compound, space group, system, functional, volume [Å^3/atom], expt.
ordered Sc0.5Al0.5N, "P-4m2, No. 115", -, PET-MAD-S 1.6+D3(BJ) (machine-learned potential), 12.2, -
silicon monophosphide, "P-3m1, No. 164", "(0001) biaxial strain, ε = +0.5%", DFT-LDA, 19.6, "unstrained SiP (Cmc21): volume 20.64 Å³/atom (293 K, diffraction)"
half-Heusler DyPtSb, -, -, PET-OMat-S (machine-learned potential), 24.1, -
ZrPt2Se3Te3, "P3m1, No. 156", -, rVV10, 25.5, -